## HfFeMnSi<sub>2</sub>(100) surface (space group I-4m2, no. 119), 7.4 Å film
DFT-HSE06 results
electronic density of states near the Fermi level (within about 0.2 eV): 0.367 states/eV per atom
spin polarization near the Fermi level: -15.39 %
highest spin magnetic moment among all atomic sites: 3.717 Bohr magnetons

## LuLaO<sub>3</sub>(11-20) surface (space group P3m1, no. 156), 5.6 Å film
MACE-MPA-0+D3(BJ) (machine-learned potential) results
surface energy γ: 1.45 J m-2

## Sr<sub>6</sub>SeTe<sub>5</sub> (space group C2/m, no. 12), point defect Cl<sub>Te</sub> (site 1 of 3), 1 in 15
DFT-r2SCAN results
a: 8.097 Å
b lattice parameter: 13.99 Å
c: 8.096 Å
average distance from the dopant site to its 6 nearest neighbors: 3.355 Å
relative change in mean atomic volume: -1.507 %

## Sr2La2O5 (space group Cmce), (001) surface, 10.2 Å film
SOGGA results
calculated electronic band gap: 2.58 eV

## ZnNiPtHf(100) surface (space group I-4m2, no. 119), 7.9 Å film
DFT-HSE06 results
remark: doubtful: it includes the strain energy of another functional's geometry
surface energy γ: 1.92 J m-2

## α-Sn (space group Fd-3m, no. 227), point defect Ru<sub>Sn</sub>, 1 in 32
DFT-r2SCAN results
ΔE<sub>sub</sub>: 1.91 eV

## FeCuSb (space group R3m, no. 160)
DFT-HSE06 results
net magnetic moment μ: 1.02 μB/atom
experimental value: FeCuSb (P4/nmm): saturation moment per atom 0.5667 μB (polycrystal, 2 K, SQUID magnetometry)

## Bi<sub>4</sub>In<sub>2</sub>Ba<sub>3</sub>(010) surface (space group C2/m, no. 12), 9.8 Å film
DFT-PBEsol results
electronic density of states near the Fermi level (within about 0.2 eV): 0.512 states/eV per atom

## BaSiP2O8 (space group C2/m), S substituting for O (4-fold site), 1 in 24
r2SCAN+rVV10 results
ΔE<sub>sub</sub>: 3.46 eV

## AuSb (space group Fm-3m, no. 225)
DFT-HSE06 results
electronic density of states near the Fermi level (within about 0.4 eV): 0.418 states/eV per atom

## NbTi<sub>2</sub>CN<sub>2</sub>(100) surface (space group I4mm, no. 107), 7.6 Å film
r2SCAN+D3(BJ)-ATM results
E<sub>vac</sub> − E<sub>F</sub>: 3.18 eV

## Al<sub>2</sub>Ga<sub>3</sub>Y (space group P-3m1, no. 164)
MACE-MPA-0 (machine-learned potential) results
B<sub>0</sub>: 73 GPa

## NbTiSi<sub>2</sub>As<sub>2</sub> (space group P4mm, no. 99), neutral point defect V<sub>Si</sub>, 24-atom cell, from the pure elements
DFT-PBEsol results
E<sub>f</sub>: 2.41 eV

## Mo<sub>6</sub>BaKTe<sub>6</sub> (space group P-6, no. 174)
optB88-vdW results
ΔE<sub>f</sub>: -0.55 eV per atom

## In<sub>7</sub>N<sub>3</sub>P<sub>3</sub>As (space group Cm, no. 8), point defect Si<sub>P</sub> (site 1 of 3), 1 in 6
DFT-r2SCAN results
a: 13.08 Å
b lattice parameter: 3.836 Å
c: 11.91 Å
average distance from the dopant site to its 4 nearest neighbors: 2.559 Å
relative change in mean atomic volume: 0.434 %

## ZnLi<sub>2</sub>Si(110) surface (space group F-43m, no. 216), 4.2 Å film
DFT-PBEsol results
surface energy γ: 0.74 J m-2